Experimentally, AgGaS2 (I-42d) has a static permittivity of 8.41 (average over crystal directions). When chalcopyrite silver gallium sulfide (#122) is calculated with DFT (PBEsol) (remark: doubtful), the ε(0) is 10.2. When Li4AsH (#88) (under uniaxial strain of -2.25% in the [001] direction, other dimensions fixed) is calculated with r2SCAN+D3(BJ)-ATM, the ε(0) is 19.5. When Si9Ge3N16 (#1) (under biaxial strain of -1.5% in the (100) plane, other dimensions fixed) is calculated with r2SCAN meta-GGA, the ε(0) is 8.0. We ran DFT (PBEsol) on In2AlP2As (#44) (remark: doubtful) and found that its ε(0) is 13.6. We ran DFT (PBEsol) on MgZnO2 (#123) and found that its ε(0) is 16.1. We ran PBE+D3(BJ) on Se2S (#5) (-2% isotropic strain within the (001) plane) (remark: doubtful) and found that its ε(0) is 18.1. When SnHfO4 (#65) is calculated with DFT (PBE), the ε(0) is 17.9. As measured, unstrained RbI (NaCl type, Fm-3m) has a static permittivity of 4.91. When rubidium iodide (RbI) (#225) (lattice parameters set to RbBr values) is calculated with DFT (PBE), the ε(0) is 4.4. We ran DFT (PBEsol) on lithium scandate (LiScO2) (#92) and found that its ε(0) is 7.6. As measured, unstrained AlN (2H, P63mc) has a static permittivity of 8.5. We ran DFT (PBEsol) on wurtzite AlN (P63mc) (+2.4% uniaxial strain along [11-20], other dimensions held) and found that its ε(0) is 8.9. When SiGeO4 (Cmmm) (-2.25% biaxial strain in the (001) plane) is calculated with DFT (PBEsol), the ε(0) is 11.2. Measurements on CaF2 (Fm-3m) find a static permittivity of 6.64 (303 K). We ran DFT (PBE) on CaF2 (Fm-3m) and found that its ε(0) is 8.6.